Simulation summary

According to DFT-r2SCAN, orthorhombic Na2MoO4 (sodium molybdate) (Cmcm) has a V/N of 14.9 Å³ per atom. Measurements on Na2MoO4 (Fd-3m) find a volume of 13.50 Å³/atom (298 K, diffraction).

At the DFT-r2SCAN level, orthorhombic BiBO3 (bismuth orthoborate) (Pna21) shows a V/N of 14.6 Å³ per atom. In the lab, BiBO3 (P21/c) shows a volume of 13.07 Å³/atom (diffraction).